TASK gives NaLiMgTe₂ in No. 156 an electron band mass of 0.26 m₀.
LDA (VWN) predicts that Ca₄PTe₂Cl in No. 139 (remark: doubtful) has an electron band mass of 0.37 m₀.
HISS+SOC gives TaWZr2C4 in P2/m a mean atomic volume of 11 A^3/atom.
HSE06+D3 predicts that Br₃F in No. 36 (pressurized to 6 GPa) has a unit cell dimension a of 6.252 Å, a b of 7.962 Å, a lattice parameter c of 7.065 Å, a density of 4.887 g/cm^3, an average nearest-neighbor distance of 2.126 Å and a shortest F–neighbor distance in the first coordination shell of 1.898 Å.
MACE-MPA-0 (machine-learned potential) gives Ti₂PdAl₃ in No. 166 an E_form of -0.6 eV per atom.
RPA@r2SCAN predicts that rubidium iodide (RbI) in No. 216 has an E_form of -1.7 eV per atom. As measured, RbI (Fm-3m) has a formation enthalpy of -1.7 eV/atom (298 K, thermochemical table).
vdW-DF3-opt2 predicts that AgNiSb₂ in No. 164 has a mean atomic volume of 21 A^3/atom.
PET-OMAD-S (machine-learned potential) predicts that Ti₂ZnAl₃ in No. 194 has a C44 of 70.47 GPa, a VRH Poisson's ratio of 0.215, a polycrystalline longitudinal sound velocity of 7.030 km s⁻¹, a polycrystalline transverse sound velocity of 4.237 km s⁻¹ and a Debye temperature (elastic) of 561.9 K.
LDA predicts that PbB2SnO6 in R-3 (remark: doubtful: it includes the strain energy of another functional's geometry) has an E_form of -2.3 eV per atom.
PET-OMAD-S (machine-learned potential) predicts that ScSi2TaO8 in I-4m2 (remark: without LO-TO splitting) has a highest Γ-point phonon frequency of 1021 1/cm.
PBEsol predicts that Ti₄RhIn in No. 123 has a C33 of 138.8 GPa, a C44 of 97.95 GPa, a VRH Poisson's ratio of 0.300, a polycrystalline longitudinal sound velocity of 5.624 km s⁻¹, a polycrystalline transverse sound velocity of 3.007 km s⁻¹ and a Debye temperature (elastic) of 392.9 K.
PBEsol predicts that IrPd₅As in No. 123 has a polycrystalline transverse sound velocity of 2.125 km s⁻¹ and a Debye temperature (elastic) of 287.9 K.
r2SCAN+rVV10 gives Sc3AsS2 in C2/m a mean atomic volume of 18 A^3/atom.
PBEsol gives Nb2V2CN3 in P3m1 a lowest zone-centre optic mode frequency (negative when imaginary) of 136.2 1/cm, a ρ_ph(300 K) in the ab plane of 33.84 μΩ·cm, a ρ_ph(300 K) along c of 411.6 μΩ·cm, a λ_ep of 0.533 and a 300 K electron mean free path of 3.200 nm.
HSE06 gives InGaAlAs₃ in No. 20 a computed band gap of 1.4 eV.
PET-OMat-S (machine-learned potential) predicts that Li₂GeSTe₂ in No. 156 has an E_form of -0.5 eV per atom.
PET-OMat-S (machine-learned potential) predicts that AuAg₄In in No. 6 has a mean atomic volume of 19 A^3/atom.
PET-MAD-S 1.6 (machine-learned potential) gives TaNb₂Mo in No. 71 a lowest zone-centre optic mode frequency (negative when imaginary) of 125.9 1/cm.
PBEsol predicts that Pb₂H₂O₂ClBr in No. 156 has an electron band mass of 0.51 m₀.
HSE06 predicts that Na₂YAgI₅Br in No. 1 has a unit cell dimension a of 7.800 Å, a b of 7.821 Å, a lattice parameter c of 8.512 Å, a density of 4.075 g/cm^3 and an average nearest-neighbor distance of 2.850 Å.
HSE06 gives Cd₂HgSnS₄ in No. 25 (fixed Cd₂HgZnS₄ cell) a lowest zone-centre optic mode frequency (negative when imaginary) of -68.91 1/cm.
HSE06 gives CaGa₂SiN₄ in No. 121 (pressurized to 12 GPa) a computed band gap of 3.5 eV.
LDA gives half-Heusler LiInGe in F-43m a N(E) within ~0.2 eV of E_F of 0.038 states/eV per atom.
MACE-MPA-0 (machine-learned potential) predicts that TiPd₅ in No. 65 has a K_0 of 166 GPa.